compound  symmetry  system  observed  functional  remark  result
rock salt TiN  Fm-3m  -  a = 4.241 Å (rock-salt (NaCl type), 298 K, X-ray diffraction), density = 5.43 g/cm³ (theoretical density)  r2SCAN  -  lattice constant a 4.240 Å; density 5.393 g/cm³; mean distance to the nearest neighbour 2.120 Å
In3Ga2AlSb6  Cm  -  -  r2SCAN  -  lattice constant a 19.56 Å; lattice constant b 4.497 Å; lattice constant c 8.992 Å; density 5.357 g/cm³; mean distance to the nearest neighbour 2.720 Å; β of the conventional cell 103.3 °
chalcopyrite ZnSiAs2  I-42d  -2% biaxial strain in the (001) plane  unstrained ZnSiAs2 (chalcopyrite, I-42d): a = 5.606, c = 10.886 Å (298 K), density = 4.7 g/cm³  PBEsol  -  lattice constant a 5.482 Å; lattice constant c 11.14 Å; density 4.826 g/cm³; mean distance to the nearest neighbour 2.373 Å; shortest distance from Zn to its first shell of neighbours 2.416 Å; longest distance from Zn to its first shell of neighbours 2.416 Å
Mo2S2TeSe  P3m1  +1% uniaxial strain along [11-20]  -  rev-vdW-DF2  -  lattice constant a 3.293 Å; lattice constant c 25.69 Å; density 6.330 g/cm³; mean distance to the nearest neighbour 2.490 Å; shortest distance from Te to its first shell of neighbours 2.712 Å; longest distance from Te to its first shell of neighbours 2.720 Å
low cristobalite (SiO2)  -  -  a = 4.979, c = 6.95 Å (low-cristobalite), density = 2.26 g/cm³ (cristobalite, X-ray density, phase in fly ash sintered at 1200 C, X-ray diffraction)  PBEsol  -  lattice constant a 5.046 Å; lattice constant c 7.036 Å; density 2.228 g/cm³; mean distance to the nearest neighbour 1.620 Å; shortest distance from Si to another atom 1.620 Å
zinc blende GaAs  -  -  a = 5.653 Å (cubic zinc blende, XRD peak at bulk reference position), density = 5.316 g/cm³ (zincblende, 300 K)  PBE  -  lattice constant a 5.768 Å; density 5.007 g/cm³; mean distance to the nearest neighbour 2.498 Å; shortest distance from Ga to its first shell of neighbours 2.498 Å; longest distance from Ga to its first shell of neighbours 2.498 Å
Y6AlC2Pb  P4/mmm  -1% biaxial strain in the (001) plane  -  LDA  -  lattice constant a 4.755 Å; lattice constant c 9.642 Å; density 6.031 g/cm³; mean distance to the nearest neighbour 2.580 Å; shortest distance from Y to its first shell of neighbours 2.378 Å; longest distance from Y to its first shell of neighbours 2.419 Å
Bi4AsO4Br  C2/m  at 2 GPa  -  PBE  -  lattice constant a 12.78 Å; lattice constant b 3.898 Å; lattice constant c 8.029 Å; density 9.086 g/cm³; mean distance to the nearest neighbour 2.443 Å; shortest distance from Bi to its first shell of neighbours 2.233 Å
In2AlP2As  P3m1  external pressure of 1.5 GPa  -  r2SCAN  -  lattice constant a 4.087 Å; lattice constant c 10.05 Å; density 4.494 g/cm³; mean distance to the nearest neighbour 2.462 Å; shortest distance from P to its first shell of neighbours 2.344 Å; longest distance from P to its first shell of neighbours 2.547 Å
Ta3Al3C5  P63/mmc  -0.5% uniaxial strain along [1-100]  -  PBEsol  -  lattice constant a 3.231 Å; lattice constant c 26.71 Å; density 9.379 g/cm³; mean distance to the nearest neighbour 2.077 Å; shortest distance from Al to its first shell of neighbours 1.868 Å; longest distance from Al to its first shell of neighbours 2.039 Å
LaSb2As3  P-6m2  -  -  r2SCAN  -  lattice constant a 4.140 Å; lattice constant c 10.69 Å; density 6.351 g/cm³; mean distance to the nearest neighbour 2.946 Å; shortest distance from As to its first shell of neighbours 2.908 Å; longest distance from As to its first shell of neighbours 3.075 Å
Mo2S3Te  P-6m2  +2% isotropic strain within the (0001) plane  -  PBE+D3(BJ)  -  lattice constant a 3.292 Å; lattice constant c 24.80 Å; density 5.932 g/cm³; mean distance to the nearest neighbour 2.497 Å; shortest distance from S to its first shell of neighbours 2.433 Å; longest distance from S to its first shell of neighbours 2.435 Å
MoSeTe  P-6m2  +1.2% isotropic strain within the (0001) plane  -  rev-vdW-DF2  -  lattice constant a 3.457 Å; lattice constant c 13.46 Å; density 7.214 g/cm³; mean distance to the nearest neighbour 2.647 Å; shortest distance from Se to its first shell of neighbours 2.575 Å; longest distance from Se to its first shell of neighbours 2.575 Å
cubic perovskite CsCaF3  Pm-3m  -  a = 4.552 Å (perovskite)  PBEsol  -  lattice constant a 4.491 Å; density 4.216 g/cm³; mean distance to the nearest neighbour 2.432 Å
SnCdO2  P4mm  -  -  PBE+D3(BJ)  doubtful  lattice constant a 3.968 Å
MgCoO2  Pmmm  -2% isotropic strain within the (100) plane  -  LDA  -  lattice constant a 2.900 Å; lattice constant b 2.910 Å; lattice constant c 4.073 Å; density 5.568 g/cm³; mean distance to the nearest neighbour 2.036 Å; shortest distance from Mg to its first shell of neighbours 2.036 Å
Ge2SiN4  Imma  relaxed from Imma structure 1  -  PBEsol  -  lattice constant a 5.705 Å; lattice constant b 5.731 Å; lattice constant c 8.092 Å; density 5.759 g/cm³; mean distance to the nearest neighbour 1.902 Å; shortest distance from Si to another atom 1.894 Å
NbW2  Fmmm  +0.8% isotropic strain within the (001) plane  -  PBE  -  lattice constant a 3.234 Å; lattice constant b 4.587 Å; lattice constant c 13.60 Å; density 15.17 g/cm³; mean distance to the nearest neighbour 2.753 Å; shortest distance from Nb to its first shell of neighbours 2.806 Å
HgS  P63mc  external pressure of 12 GPa  HgS (cinnabar, P3121) at ambient pressure: density = 8.1 g/cm³  PBEsol  -  lattice constant a 3.962 Å; lattice constant c 13.04 Å; density 8.718 g/cm³; mean distance to the nearest neighbour 2.429 Å; mean distance from the Hg site to its 4 nearest neighbours 2.432 Å
CdGa2SnO6  P-3m1  +1% isotropic strain within the (0001) plane  -  PBE+D3(BJ)  -  lattice constant a 3.285 Å; lattice constant c 13.26 Å; density 6.253 g/cm³; mean distance to the nearest neighbour 1.980 Å; shortest distance from Cd to its first shell of neighbours 2.289 Å; longest distance from Cd to its first shell of neighbours 2.289 Å
TaSi5C6  P3m1  -0.8% isotropic strain within the (11-20) plane  -  r2SCAN  -  lattice constant a 3.103 Å; lattice constant c 15.51 Å; density 5.021 g/cm³; mean distance to the nearest neighbour 1.896 Å; shortest distance from Si to its first shell of neighbours 1.871 Å; longest distance from Si to its first shell of neighbours 1.905 Å
Rb2MnSe2  Ibam  +2.4% biaxial strain in the (100) plane  Rb2MnSe2 (Ibam): a = 7.352, b = 13.711, c = 6.574 Å (diffraction, on the paper's own axes)  PBE  -  lattice constant a 7.221 Å; lattice constant b 14.23 Å; lattice constant c 6.858 Å; density 3.618 g/cm³; mean distance to the nearest neighbour 2.989 Å; shortest distance from Mn to its first shell of neighbours 2.587 Å
LiNb2O5  Cmmm  +0.75% uniaxial strain along [010]  -  r2SCAN  -  lattice constant a 4.045 Å; lattice constant b 12.38 Å; lattice constant c 3.900 Å; density 4.638 g/cm³; mean distance to the nearest neighbour 2.070 Å; shortest distance from Li to its first shell of neighbours 2.772 Å
PbGe4  I-4m2  -  -  PBEsol  -  lattice constant a 4.179 Å; lattice constant c 29.97 Å; density 6.315 g/cm³; mean distance to the nearest neighbour 2.536 Å; shortest distance from Pb to its first shell of neighbours 2.684 Å; longest distance from Pb to its first shell of neighbours 2.686 Å